Computed values

1. zinc-blende ZrC in F-43m: GGA-PBE atomic volume 16.5 Å^3/atom [observed: ZrC (Fm-3m): volume = 12.98 Å³/atom (298 K, diffraction)]
2. Li₂FeTe₂ in P4̄m2, no spin: GGA-PBE atomic volume 23.6 Å^3/atom
3. Ce₂CdHgO₆ in R32: CHGNet 0.3.0+D3(BJ) (machine-learned potential) atomic volume 15.4 Å^3/atom
4. In4Se3S in P3m1: r2SCAN+D3(BJ) atomic volume 28.8 Å^3/atom
5. Co2AgPd in P2/m, +1% uniaxial strain along [001]: EAM (force field) atomic volume 13.8 Å^3/atom
6. ScRuB in P-62m: GGA-PBEsol atomic volume 12.6 Å^3/atom
7. Li₂WO₄ in Fd3̄m, +2.4% biaxial strain in the (001) plane: SevenNet-l3i5 (machine-learned potential) atomic volume 11.6 Å^3/atom [observed: unstrained Li2WO4 (C2/c): volume = 10.36 Å³/atom (diffraction)]
8. NaMg₁₄V in P6̄m2, +1.6% biaxial strain in the (0001) plane: GGA-PBEsol atomic volume 22.8 Å^3/atom
9. NbCr₂Ta₃C₆ in P3: GGA-PBE atomic volume 11.3 Å^3/atom
10. 4H-ZnS: PET-OMat-S+D3(BJ) (machine-learned potential) atomic volume 19.5 Å^3/atom [observed: volume = 19.81 Å³/atom (4-layer polytype, diffraction)]
11. PbTi2SnO6 in P4mm, +1.5% biaxial strain in the (110) plane: PET-OMAD-S (machine-learned potential) atomic volume 13.0 Å^3/atom
12. Zn3S2Se in C222, -1.2% uniaxial strain along [010]: Stillinger-Weber (force field) (remark: doubtful: it relaxed to a cell whose proportions differ from the given one's by over 8%) atomic volume 19.4 Å^3/atom
13. Sr2OS in R-3m: WC atomic volume 21.4 Å^3/atom
14. ordered GaP₀.₇₅As₀.₂₅ in R3̄m: SevenNet-0 (machine-learned potential) atomic volume 17.4 Å^3/atom
15. In2BN3 in P3m1: PET-OMat-S (machine-learned potential) atomic volume 12.7 Å^3/atom
16. Ge4SSe3 in Pm, -2.25% uniaxial strain along [010]: rev-vdW-DF2 atomic volume 22.8 Å^3/atom
17. AgBSi in P6₃/mmc: GGA-PBEsol atomic volume 13.7 Å^3/atom
18. MnFeSb in P-62m: r²SCAN atomic volume 16.4 Å^3/atom
19. NbSTe in P6̄m2: r2SCAN+rVV10 atomic volume 23.2 Å^3/atom
20. SrCu₂O₃ in Cmmm, at 3 GPa: PET-OMat-S (machine-learned potential) atomic volume 13.2 Å^3/atom
21. GeIn2STe3 in R3m: LDA atomic volume 26.4 Å^3/atom
22. Pb₂ZrHfO₆ in P4mm: SevenNet-l3i5 (machine-learned potential) atomic volume 14.9 Å^3/atom
23. IrPtNi6Si8 in Pm, +2.4% biaxial strain in the (001) plane: GFN1-xTB (tight binding) (remark: doubtful: it relaxed to a cell whose proportions differ from the given one's by over 8%) atomic volume 14.7 Å^3/atom
24. FeNi in R3̄m: AM05 atomic volume 10.7 Å^3/atom [observed: FeNi (P4/mmm): volume = 11.49 Å³/atom (diffraction)]